formula & symmetry & case & experimental value & theory & remark & computed E_g^dir [eV] \\
\hline
rock-salt RbBr & Fm-3m & on the r2SCAN+rVV10 structure & band gap 7.7 eV (single crystal) & G0W0@r2SCAN & - & 7.41 \\
BaMn2Sb2 & No. 139 & - & band gap 0.41 eV (tetragonal ThCr2Si2-type, four-probe electrical resistivity) & r2SCAN+D3 & D3 may have made this false & 0.72 \\